DFT results

| formula | space group | case | theory | remark | highest zone-center phonon frequency [cm⁻¹] | observed |
|---|---|---|---|---|---|---|
| CuMgSe2 | Cm | - | DFT (PBEsol) | without LO-TO splitting | 283 | - |
| Zn5S2SeTe2 | Cm | - | r2SCAN meta-GGA | without LO-TO splitting | 307 | - |
| InGa2AsSb2 | Imm2 | - | DFT (PBEsol) | without LO-TO splitting | 226 | - |
| PdV | Pmma | - | r2SCAN meta-GGA | without LO-TO splitting | 236 | - |
| Hg4MgSTe4 | Imm2 | - | DFT (PBEsol) | without LO-TO splitting | 312 | - |
| BaSiP2O8 | C2/m | - | BEEF-vdW | without LO-TO splitting | 1160 | - |
| CdPt5 | P4/mmm | - | HSE06 hybrid DFT | without LO-TO splitting | 188 | - |
| Co7Ag | P4/mmm | - | r2SCAN meta-GGA | without LO-TO splitting | 279 | - |
| rocksalt KCl | Fm-3m | - | PET-OMAD-S (machine-learned potential) | without LO-TO splitting | 135 | highest zone-centre phonon 145.4 cm⁻¹ |
| NiAg2Sr2O2Se2 | I4/mmm | - | PET-OMat-S (machine-learned potential) | without LO-TO splitting | 435 | - |
| Mg3RbKGeP4 | P2 | -2.4% uniaxial deformation along [001] | HSE06 hybrid DFT | without LO-TO splitting | 381 | - |
| C54 TiGe2 | Fddd | - | r2SCAN meta-GGA | without LO-TO splitting | 308 | - |
| PdV3Ti2 | R-3m | keeping the Ti2V3Ni lattice | DFT (PBEsol) | without LO-TO splitting | 427 | - |
| VNiF6 | R-3 | keeping the NiWF6 lattice | DFT (PBEsol) | without LO-TO splitting | 539 | - |
| Sn4Ni3 | C2/m | - | PET-OMat-S (machine-learned potential) | without LO-TO splitting | 237 | - |
| Al5PAs3Sb | Imm2 | - | r2SCAN meta-GGA | without LO-TO splitting | 423 | - |
| SnSiC | P-3m1 | +1.5% uniaxial strain along [1-100] | SevenNet-0 (machine-learned potential) | without LO-TO splitting | 1214 | - |
| CdBePo2 | Pmn2_1 | - | PET-MAD-S 1.6 (machine-learned potential) | without LO-TO splitting | 419 | - |
| Co3Zn | P4/mmm | - | rev-vdW-DF2 | without LO-TO splitting | 269 | - |
| CaCo2Si2 | I4/mmm | +3% uniaxial strain along [110] | r2SCAN meta-GGA | without LO-TO splitting | 389 | - |
| tetragonal CHN | I4mm | P = 4.5 GPa | HSE06+D3 | without LO-TO splitting | 3180 | - |
| Al3Pt4La | R-3m | - | HISS | without LO-TO splitting | 372 | - |
| ZnLaSi | P6_3/mmc | - | r2SCAN meta-GGA | without LO-TO splitting | 325 | - |
| AuCu2Zn | P4/mmm | - | DFT (PBEsol) | without LO-TO splitting | 211 | - |